rhombohedral NiKAsO$_4$ (R-3, rhombohedral) was studied in PBE+U, where its largest spin moment on one atom equals 1.790 μB. Experimentally, NiKAsO4 (R-3) has an ordered moment of 1.8 μB (for Ni, neutron powder diffraction).

Within DFT-LDA, monoclinic ZnCuO$_2$ (P2$_1$/m, monoclinic) is found to have a density of states within about 0.2 eV of the Fermi level of 0.229 states/eV per atom.

Within PBE+D3(BJ), trigonal AlBP$_2$ (P-3m1, trigonal) (remark: doubtful) is found to have a volume of 15.0 Å³ per atom.

CdI2-type hafnium disulfide (+2.25% shear strain between [1-100] and [11-20]) was studied in PET-OMAD-S+D3(BJ) (machine-learned potential) (remark: without LO-TO splitting), where its highest zone-center phonon equals 336 cm⁻¹. Experiment gives unstrained HfS2 (1T, P-3m1) a highest zone-centre phonon of 337.4 cm⁻¹ (single crystal, 300 K, Raman scattering).

Within DFT (r2SCAN), orthorhombic W$_2$VTiN$_2$ (C222, orthorhombic) is found to have a density of 11.87 g/cm³, a mean distance to the nearest neighbour of 2.080 Å, a lattice constant a of 5.962 Å, a lattice constant b of 7.775 Å and a lattice constant c of 5.968 Å.

Within DFT-LDA, rhombohedral PdRuSi$_4$ (R-3m, rhombohedral) (remark: doubtful: it includes the strain energy of another functional's geometry) is found to have a formation energy of -0.34 eV per atom.

TaNbC (P-3m1) (-0.75% biaxial strain in the (11-20) plane) was studied in PET-OMat-S (machine-learned potential), where its lowest optical phonon at the zone centre (negative if imaginary) equals 57.47 cm⁻¹.

Mn2Zn2Nb2O9 (P-3c1) was studied in DFT (r2SCAN), where its magnetic moment equals 0.00 μB per atom.

Within HSE06@PBE, a 2D sheet of GeBi$_2$Te$_4$ (+2% biaxial strain in its plane) is found to have an ionization energy of 5.48 eV.

monoclinic ordered Sn$_{0.5}$Ge$_{0.5}$S$_{0.25}$Te$_{0.75}$ (Cm, monoclinic) (-1% biaxial strain in the (010) plane) was studied in PET-MAD-S 1.6 (machine-learned potential), where its volume equals 28.2 Å³ per atom.

orthorhombic RuW (Imma, orthorhombic) was studied in DFT (PBE), where its density of states within about 0.4 eV of the Fermi level equals 0.875 states/eV per atom and its energy relative to the R-3m order equals -48.99 meV/atom.

orthorhombic Cu$_7$MnAs$_4$ (Amm2, orthorhombic) (on the lattice of MnCu7Sb4) was studied in DFT (PBE), where its magnetic moment equals 0.28 μB per atom.

Within DFT (PBEsol), cristobalite-type BAsO4 (I-4) is found to have a volume of 11.6 Å³ per atom. When it is measured, the volume is 11.26 Å³/atom (diffraction).

Within r2SCAN+rVV10, fluorite-type CoSi2 (Fm-3m) is found to have a volume of 12.5 Å³ per atom. Measurements on it find a volume of 12.87 Å³/atom (diffraction).

trigonal copper(II) bromide (P-3m1, trigonal) was studied in vdW-DF2, where its lowest optical phonon at the zone centre (negative if imaginary) equals 47.22 cm⁻¹.

Within DFT (PBE), tetragonal Ni$_6$ZrHfB (P4mm, tetragonal) is found to have a density of states within about 0.2 eV of the Fermi level of 0.461 states/eV per atom.